tetragonal BPSe₄ (I4̄), (100) facet, 8.4-Å-thick slab by PBEsol => electron affinity 5.22 eV
tetragonal In₂N₅Sc₂Y (I4/mmm) by PBEsol => elastic constant C13 112.4 GPa, elastic constant C33 322.0 GPa, elastic constant C44 122.4 GPa, Poisson's ratio (Hill average) 0.232, longitudinal speed of sound in a polycrystal 7.330 km/s, transverse speed of sound in a polycrystal 4.328 km/s
SrCo2Sb2 (I4/mmm), (101) surface, 12.0 Å film by PBEsol => density of states within about 0.2 eV of the Fermi level 0.827 states/eV per atom, spin polarisation near the Fermi level -4.16 %, largest spin moment on one atom 0.643 μB
BaZrSiO5 (C2/c), neutral Zr vacancy, 32-atom cell by r2SCAN+D3(BJ) => net spin moment of the cell 4 μB, largest spin moment on one atom 1.231 μB
tetragonal BiMgRb (P4/nmm), (100) facet, 7.4-Å-thick slab by WC => computed smallest direct gap 0.400 eV
rhombohedral ordered Sn₀.₂₅Ge₀.₇₅Se₀.₇₅Te₀.₂₅ (R3m) by HSE06 => volume 25.5 Å³/atom
trigonal Pd₃PtTe₈ (P3̄m1), (101̄0) facet, 10.5-Å-thick slab by TM => work function 4.88 eV
CHf₂Se MAX phase, (112̄0) facet, 8.5-Å-thick slab by PBEsol => density of states within about 0.2 eV of the Fermi level 0.558 states/eV per atom
rhombohedral CMo₂ (R3̄m), (112̄0) facet, 8.9-Å-thick slab by r2SCAN => density of states within about 0.2 eV of the Fermi level 0.753 states/eV per atom
MoO₃-II, In replacing Mo (In(Mo)), site fraction 1/8 by HSE06 => computed widest gap near the Fermi level 2.160 eV, computed gap between filled and empty levels 2.160 eV, net spin moment of the cell 3 μB, largest spin moment on one atom 1.605 μB; vs expt.: undoped MoO3 (orthorhombic alpha-MoO3, Pnma): band gap 3.2 eV
rhombohedral ordered In₀.₂Ga₀.₆Al₀.₂N (R3m), neutral In-on-Ga antisite defect (In(Ga)) (site 3 of 3), 40-atom host supercell, chemical potentials taken from the elemental phases by AM05 (remark: doubtful: it includes the strain energy of another functional's geometry) => formation energy 1.68 eV
orthorhombic AuBaLaTe₃ (Cmcm), Co replacing Au (Co(Au)), site fraction 1/6 by HSE06 (remark: doubtful: it includes the strain energy of another functional's geometry) => substitution energy -0.13 eV
Ag4Al3 (C2/m), (001) surface, 13.0 Å film by PBEsol => density of states within about 0.2 eV of the Fermi level 0.308 states/eV per atom
orthorhombic ordered AlP₀.₈₇₅As₀.₁₂₅ (Amm2), neutral missing P atom (v(P)) (site 2 of 5), calculated in a cell of 32 atoms by DSH => computed gap between filled and empty levels 0.000 eV, largest spin moment on one atom 0.060 μB
Lu2AuCu (Pmc21) by r2SCAN => elastic Debye temperature 188.8 K
orthorhombic O₆Pb₃Ru (Cmc2₁) by r2SCAN+rVV10 => largest spin moment on one atom 0.873 μB
Hf2TiPd4As4 (P1), neutral Pd-on-Hf antisite (15-fold site), 33-atom cell, from the pure elements by HSE06 (remark: doubtful: it includes the strain energy of another functional's geometry) => formation energy 2.57 eV
NiPSe3 (R-3), sheet, 2 layers by HSE06+D3 (remark: not the ground state) => net magnetic moment 0.40 μB/atom
InCoSb (F-43m), neutral In vacancy, 24-atom cell, from the pure elements by rev-vdW-DF2 (remark: doubtful: it includes the strain energy of another functional's geometry) => formation energy 1.26 eV
Sc3Ni8In (R3m), neutral Ni-on-Sc antisite (next to 12 Ni and 4 Sc), 36-atom cell, from the pure elements by PET-OMat-S (machine-learned potential) => formation energy 1.25 eV
clinopyroxene MgGeO3 (C2/c), S substituting for O (site 2 of 3), 1 in 24 by HSE06 => computed widest gap near the Fermi level 3.687 eV, computed gap between filled and empty levels 3.687 eV; vs expt.: undoped MgGeO3 (Pbca): optical gap 5.68 eV (polycrystal, 295 K, diffuse reflectance)
trigonal GeSi₄Sn (P3̄m1), In replacing Sn (In(Sn)), site fraction 1/6 by PBEsol => density of states within about 0.4 eV of the Fermi level 0.131 states/eV per atom
monoclinic BiScSe₄Tl₂ (P2/m), neutral Bi-on-Tl antisite defect (Bi(Tl)) (site 1 of 2), calculated in a cell of 32 atoms by mTASK => net spin moment of the cell 0.000 μB, largest spin moment on one atom 0.002 μB
tetragonal NiZn₄Zr₅ (P4/mmm) by PBEsol => density of states within about 0.2 eV of the Fermi level 0.758 states/eV per atom